Relaxed structures from a DFT study of GaN (P63mc) with Al on 2.78% of the Ga sites (1.2×10²¹ cm⁻³); periodic array of neutral dopants, at the undoped r2SCAN lattice

They can include metastable forms, forms that only their symmetry keeps from distorting, and reference structures, such as a clean host or a free molecule. Many lattices were held, and may come from another functional.

A doped cell (1 Al, 35 Ga and 36 N atoms), relaxed in r2SCAN on the undoped crystal's lattice:
72
Lattice="4.7758 -8.2719 0 -4.7758 -8.2719 0 0 0 -10.3689" pbc="T T T"
Ga 0.001 -14.706 -10.365
Ga -1.588 -11.951 -10.366
Ga 1.59 -11.951 -10.366
Ga -3.183 -9.188 -10.365
Ga 0.001 -9.192 -10.366
Ga 3.185 -9.188 -10.366
Ga -1.594 -6.436 -10.366
Ga 1.596 -6.436 -10.366
Ga 0.001 -3.677 -10.367
N 0 -14.706 -8.414
N -1.588 -11.951 -8.409
N 1.589 -11.951 -8.409
N -3.183 -9.187 -8.409
N 0.001 -9.191 -8.412
N 3.184 -9.187 -8.409
N -1.595 -6.436 -8.409
N 1.596 -6.437 -8.409
N 0.001 -3.677 -8.413
Ga 0 -12.873 -7.76
Ga -1.591 -10.11 -7.774
Ga 1.592 -10.111 -7.774
Ga -3.188 -7.351 -7.76
Ga 0 -7.354 -7.774
Ga 3.188 -7.351 -7.76
Ga -1.591 -4.596 -7.774
Ga 1.592 -4.596 -7.774
Ga 0.001 -1.839 -7.774
N 0.001 -12.916 -5.8
N -1.592 -10.111 -5.819
N 1.593 -10.111 -5.82
N 0 -7.353 -5.82
N -3.225 -7.33 -5.8
N 3.226 -7.33 -5.799
N -1.591 -4.596 -5.821
N 1.592 -4.596 -5.821
N 0 -1.839 -5.821
Al 0.001 -14.706 -5.183
Ga -1.587 -11.955 -5.183
Ga 1.588 -11.955 -5.182
Ga -3.187 -9.185 -5.182
Ga 0 -9.192 -5.18
Ga 3.188 -9.185 -5.182
Ga -1.599 -6.435 -5.183
Ga 1.6 -6.435 -5.183
Ga 0 -3.677 -5.181
N 0.002 -14.706 -3.284
N -1.591 -11.949 -3.229
N 1.593 -11.949 -3.228
N -3.183 -9.192 -3.228
N 0.001 -9.192 -3.227
N 3.185 -9.192 -3.228
N -1.591 -6.434 -3.229
N 1.593 -6.434 -3.229
N 0.001 -3.677 -3.227
Ga 0.001 -12.876 -2.6
Ga -1.591 -10.111 -2.589
Ga 1.594 -10.111 -2.589
Ga 0.001 -7.353 -2.589
Ga -3.19 -7.349 -2.599
Ga 3.192 -7.349 -2.6
Ga -1.591 -4.596 -2.589
Ga 1.593 -4.596 -2.589
Ga 0.001 -1.839 -2.589
N 0.001 -12.871 -0.644
N -1.592 -10.111 -0.634
N 1.594 -10.111 -0.634
N -3.186 -7.352 -0.643
N 0.001 -7.353 -0.634
N 3.188 -7.352 -0.644
N -1.592 -4.596 -0.634
N 1.594 -4.597 -0.634
N 0.001 -1.838 -0.634
